{"formula": "RbCu3TeSe", "sg": "P3m1", "xc": "MS2", "remark": "doubtful: it includes the strain energy of another functional's geometry", "E_f [eV/atom]": -0.3}
{"formula": "InAlBP3", "sg": "Cm", "xc": "r²SCAN", "E_f [eV/atom]": -0.3}
{"formula": "CoWF6", "sg": "R-3", "xc": "DFT-LDA", "remark": "doubtful: it includes the strain energy of another functional's geometry", "E_f [eV/atom]": -2.3}
{"formula": "Ti2Rh", "sg": "I4/mmm", "xc": "PET-OMAD-S (machine-learned potential)", "E_f [eV/atom]": -0.6}
{"formula": "YCu", "sg": "P63/mmc", "xc": "r²SCAN", "E_f [eV/atom]": -0.1, "measured": "YCu (Pm-3m): formation enthalpy -39 kJ/mol"}
{"formula": "TaPt6Al", "sg": "P4/mmm", "xc": "r²SCAN+D3(BJ)", "E_f [eV/atom]": -0.8}
{"formula": "Ga4NAs3", "sg": "Cm", "xc": "GGA-PBEsol", "E_f [eV/atom]": -0.2}
{"formula": "Nb4Pt", "sg": "I4/m", "xc": "GGA-PBEsol", "E_f [eV/atom]": -0.3}
{"formula": "TaIrCoAl", "sg": "P4mm", "xc": "MS-B86bl", "E_f [eV/atom]": -0.6}
{"formula": "Ga2Al3P3As2", "sg": "Imm2", "xc": "HSE", "remark": "doubtful: it includes the strain energy of another functional's geometry", "E_f [eV/atom]": -0.6}
{"formula": "In2P2S2TeSe5", "sg": "P1", "xc": "GGA-PBEsol", "E_f [eV/atom]": -0.2}
{"formula": "InAlTe3", "sg": "R3c", "xc": "SCAN", "remark": "doubtful: it includes the strain energy of another functional's geometry", "E_f [eV/atom]": -0.3}